DFT results

1. B2 AgMg, ε$_{biax}$ = +1.6% in the (110) plane: DFT-r2SCAN calculated E$_{g}$ 0.00 eV [experimental value: unstrained AgMg (Pm-3m): band gap = 0 eV (metallic, no gap)]
2. fluorite-type barium chloride: GW (G₀W₀@PBE) calculated E$_{g}$ 7.85 eV
3. c-boron nitride: GW (G₀W₀@PBE) calculated E$_{g}$ 6.05 eV [experimental value: band gap = 6.4 eV (zincblende, 300 K)]
4. half-Heusler zirconium nickel tin in F$\bar{4}$3m: DFT-PBEsol calculated E$_{g}$ 0.50 eV [experimental value: band gap = 0.46 eV (activation of high-temperature resistivity)]
5. lanthanum monoselenide in Fm$\bar{3}$m, same cell size and shape as LaS: DFT-PBE calculated E$_{g}$ 0.00 eV [experimental value: unstrained LaSe (NaCl type, Fm-3m): band gap = 0 eV (a metal, no gap)]
6. wurtzite zinc oxide: HSE06@PBE calculated E$_{g}$ 2.57 eV [experimental value: band gap = 3.2 eV (bulk)]
7. CuZr in P4/nmm: AM05 calculated E$_{g}$ 0.00 eV
8. w-aluminum nitride, at p = 10 GPa: GW (G₀W₀@PBE) calculated E$_{g}$ 6.24 eV [experimental value: AlN (wurtzite, P63mc) at ambient pressure: band gap = 6.2 eV (300 K, direct)]
9. PdAsS in P213, on the lattice of NiAsS: DFT-HSE06 calculated E$_{g}$ 0.00 eV
10. AlGaAs$_{2}$ in P3m1, at p = 4 GPa: WC calculated E$_{g}$ 0.88 eV
11. Mo$_{2}$W$_{3}$ in I4/mmm: DFT-PBEsol calculated E$_{g}$ 0.00 eV
12. CuAu-ordered InGaP2 in P-4m2, +2% biaxial strain in the (001) plane, other dimensions held: DFT (LDA) calculated E$_{g}$ 0.72 eV [experimental value: unstrained Ga0.5In0.5P (alloy, F-43m): band gap = 1.9 eV (298 K, direct, random alloy (disordered Ga/In))]